Calculations on trigonal Hf3Sr2BaO9 (space group P-3m1, No. 164) with MACE-MPA-0+D3(BJ) (machine-learned potential) yield a ΔHf of -3.62 eV per atom.
Calculations on orthorhombic In16Ni4Pt3Tb2 (space group Cmmm, No. 65) with GGA-PBE yield a ΔHf of -0.34 eV per atom.
With RPBE, we obtain for orthorhombic Cu2CaBaSi2 (space group Pmm2, No. 25) a ΔHf of -0.30 eV per atom.
With LDA, we obtain for cubic W4K3O12 (space group Im-3m, No. 229) (remark: doubtful: it includes the strain energy of another functional's geometry) a ΔHf of -2.66 eV per atom.
Calculations on monoclinic Li4H3O3Br (space group P2_1/m, No. 11) with MACE-MPA-0 (machine-learned potential) yield a ΔHf of -1.70 eV per atom.
Calculations on tetragonal HfGe2SnO8 (space group P-4m2, No. 115) with GGA-PBE yield a ΔHf of -1.85 eV per atom.
Calculations on rhombohedral WTa (space group R-3m, No. 166) with GGA-PBE yield a ΔHf of -0.07 eV per atom.
Calculations on rhombohedral GeSn3S7Te (space group R3m, No. 160) with GGA-PBE yield a ΔHf of -0.25 eV per atom.
With GGA-PBE, we obtain for rhombohedral PtNi (space group R-3m, No. 166) a ΔHf of -0.06 eV per atom. Experimentally, PtNi (P4/mmm) has a formation enthalpy of -19 kJ/mol (298 K, calorimetry).
Calculations on tetragonal MgGeO2 (space group P4/nmm, No. 129) with rev-vdW-DF2 yield a ΔHf of -1.81 eV per atom.
Calculations on tetragonal zinc tin arsenide (space group P-4m2, No. 115) with SevenNet-l3i5 (machine-learned potential) yield a ΔHf of -0.19 eV per atom. Measurements on ZnSnAs2 (I-42d) find a formation enthalpy of -58.6 kJ/mol, or -0.152 eV/atom.
With PET-OMat-S (machine-learned potential), we obtain for tetragonal Ag2K2SeTe (space group P4mm, No. 99) a ΔHf of -0.65 eV per atom.